Formula; Symmetry; System; Method; Remark; Result; lab value
Al2 Ga3 In1 N6; P3m1; -; DFT (LDA); -; ΔHf -1.0 eV atom⁻¹; -
As3 Ga1 In2; P3m1; -; DFT-PBEsol; -; ΔHf -0.2 eV atom⁻¹; -
Nb1 Sc1 Si2 (100) surface; Pmn2_1; d_slab = 7.4 Å; MS2; doubtful: it includes the strain energy of another functional's geometry; γ_surf 1.9 J/m^2; -
Rb2NaCoF6; Fm-3m; (110) surface, 6.1 Å film; DFT-HSE06; -; IP 8.4 eV; -
MnP; Pnma; (001) surface, 8.7 Å film; DFT-PBEsol; doubtful; "⟨dNN⟩ 2.229 Å; vertical distance between the film's topmost and bottommost nuclei 7.924 Å; minimum nearest-neighbour distance 2.218 Å"; -
Al1 Cu2 In1 O4; R-3m; neutral vacancy on the In sublattice (V_In), 32-atom simulation cell, with respect to the elemental phases; DFT-PBEsol; -; formation energy 5.2 eV; -
Al1 Ga1 In1 P3; Cm; -; DFT-r2SCAN; -; minimum nearest-neighbour distance 2.360 Å; -
CdHgTe2; R3m; (11-20) surface, 4.6 Å film; PBE+D3(BJ); -; conduction band minimum below the vacuum level 3.2 eV; -
Cd2 Mg1 O6 Zn3; P1; -; DFT-PBEsol; -; cell volume per atom 13 A^3/atom; -
PbGeSi; Cm; -; rSCAN; doubtful: it includes the strain energy of another functional's geometry; ΔHf 0.2 eV atom⁻¹; -
TiMoN2; P-3m1; (10-10) surface, 9.7 Å film; DFT-PBE; -; work function Φ 3.8 eV; -
WMo3SSe7; Cm; sheet, 1 layer; r2SCAN+D3(BJ); doubtful; IP 5.6 eV; -
Mg1 O3 Si1; C2/m; -; DFT-PBEsol; without LO-TO splitting; highest-frequency Γ mode without LO–TO splitting 992 cm^-1; Mg1 O3 Si1 (R-3): highest zone-centre phonon = 802 cm⁻¹ (powder, 293 K, Raman spectroscopy)
delafossite AgCrO2 (10-10) surface; R-3m; d_slab = 5.2 Å; DFT-PBE; not the ground state; net magnetization 0.7 μB/atom; -
rock-salt HfN; Fm-3m; -; MS2; -; cell volume per atom 11 A^3/atom; volume = 11.53 Å³/atom (diffraction)
Co1 Ga5 Lu1; P4/mmm; Al replacing Ga (Al_Ga) (3-fold site), 1 of 20 replaced; DFT-PBE; -; energy of substitution -0.1 eV; -
ScAl3O6; P-3m1; (10-10) surface, 8.2 Å film; DFT-PBE; -; calculated band gap 3.1 eV; -
Co2 Sb1 (100) surface; P4/nmm; d_slab = 9.3 Å; PET-OMat-S (machine-learned potential); -; γ_surf 1.2 J/m^2; -
Ga1 In1 S1 Se1; R3m; nanosheet, 1L; PBE+D3; -; cleaving energy 0.3 J/m^2; -
Al1 Li4 O6 Ta1 (010) surface; Amm2; d_slab = 15.5 Å; DFT-PBEsol; -; conduction band minimum below the vacuum level 1.9 eV; -
Ge4 S3 Se1; -; nanosheet; HSEsol; -; calculated band gap 1.7 eV; -
Hf2 S1 Se3; P3m1; neutral Se-on-S antisite defect (Se_S), 24-atom simulation cell, -2% equibiaxial strain parallel to (0001); DFT-HSE06; -; "calculated largest energy gap near the Fermi level 0.547 eV; calculated occupied-unoccupied gap 0.547 eV"; undoped Hf2 S1 Se3 (alloy, P-3m1): band gap = 1.35 eV (300 K, optical absorption edge)
Nb1 Pb2; P6_222; Mo replacing Nb (Mo_Nb), 16.7% Mo doping; DFT-r2SCAN; -; density of states within about 0.4 eV of the Fermi energy 0.581 states/eV per atom; -
rock-salt PbTe; Fm-3m; neutral F in an interstitial position (F_i), calculated in a cell of 32 atoms; DFT-PBE; -; maximum change in position of a host atom 0.255 Å; -
Al3 In1 N4; P3m1; neutral vacancy on the N sublattice (V_N) (site 1 of 4), calculated in a cell of 32 atoms; DFT-PBE; -; "average outward displacement of the defect's nearest neighbors 0.012 Å; maximum change in position of a host atom 0.053 Å"; -
Cr1 Fe1 Te2; P-3m1; -; SevenNet-l3i5 (machine-learned potential); -; "G_VRH 26.16 GPa; modulus of elasticity (Hill average) 66.71 GPa; elastic stiffness coefficient c11 69.54 GPa; elastic stiffness coefficient c12 23.71 GPa; elastic stiffness coefficient c13 42.43 GPa; elastic stiffness coefficient c33 115.9 GPa"; -
ZrWN2; P-6; -; MACE-MPA-0 (machine-learned potential); -; "G_VRH 56.14 GPa; modulus of elasticity (Hill average) 156.7 GPa; elastic stiffness coefficient c11 299.8 GPa; elastic stiffness coefficient c12 253.9 GPa; elastic stiffness coefficient c13 172.7 GPa; elastic stiffness coefficient c33 452.3 GPa"; -
Nb3 W5; Im-3m; -; DFT-r2SCAN; -; "largest normal-mode wavenumber at the simulation cell's Brillouin-zone center 262.7 cm^-1; ΔE_mix vs. Im-3m Nb and Im-3m W -51.28 meV/atom; ν (Hill average) 0.327; longitudinal wave velocity of the polycrystalline aggregate 5.151 km s⁻¹; aggregate shear-wave velocity VS 2.611 km s⁻¹; θD^el 341.8 K"; -
L11 PtCu (11-20) surface; R-3m; d_slab = 8.2 Å; DFT-r2SCAN; -; density of states within about 0.2 eV of the Fermi energy 0.784 states/eV per atom; -
theta-Al2O3; -; -; HSE06@PBE; -; calculated band gap 6.4 eV; band gap = 7.4 eV (θ)
Co2 Cu3 Ir1 Mo1 W1; Pm; -; DFT-r2SCAN; -; cell volume per atom 13 A^3/atom; -
Ge2 S5 Sb1 Sc1; P3m1; nanosheet, 2 monolayers; rev-vdW-DF2; doubtful; work function Φ 6.7 eV; -